HSE06 gives Li₂ZnSiS₂Te₂ in C2, monoclinic a theoretical Eg (direct) of 2.711 eV.

vdW-DF3-opt2 gives In3GaAlP5 in R3m a conduction-band effective mass of 0.08 m₀.

HISS predicts that ZrPdIn in Cmcm, orthorhombic has a theoretical bandgap of 0.00 eV.

PBEsol predicts that Rh₂PtCu₃ in Amm2, orthorhombic (+6.75% shear strain between [100] and [010]) has an electronic DOS in a window of about ±0.2 eV centered on the Fermi energy of 1.145 states/eV per atom, a strain energy Es of 19.55 meV/atom and a shearing stress (τ) of 7.351 GPa.

SCAN+rVV10 predicts that beryllium telluride (BeTe) in P3̄m1, trigonal has a theoretical Eg (direct) of 2.897 eV. Experimentally, BeTe (F-43m) has a smallest direct gap of 4.2 eV.

PBEsol predicts that ZnPtO₃ in R3c, rhombohedral has a conduction-band effective mass of 1.10 m₀.

DD-RSH-CAM gives thorium nitride fluoride (ThNF) in R3̄m, rhombohedral a theoretical bandgap of 3.97 eV. In experiments on ThNF (R-3m), the band gap is 3.0 eV (approximate experimental value).

PBEsol gives RaPtBr₆ in R3̄m, rhombohedral a volume per atom of 30.4 Å^3/atom.

r²SCAN+SOC predicts that SrAu₂AgAl₂ in P3̄m1, trigonal (remark: doubtful: it includes the strain energy of another functional's geometry) has a heat of formation of -0.57 eV/atom.

HISS predicts that cubic diamond (carbon) (+1.12% shear strain between [001] and [110]) has a theoretical Eg (direct) of 7.672 eV, a strain energy Es of 1.387 meV/atom and a shearing stress (τ) of 7.226 GPa. Measurements on unstrained C (diamond, Fd-3m) find a smallest direct gap of 7.3 eV.

r2SCAN gives FrCsPb₂F₆ in Fm3̄m, cubic (-1.6% biaxial strain in the (111) plane) a theoretical Eg (direct) of 3.093 eV.

PBEsol predicts that lanthanum lutetium oxide (LaLuO₃) in R3̄, rhombohedral (remark: without LO-TO splitting) has a top zone-centre optical mode of 561 cm^-1.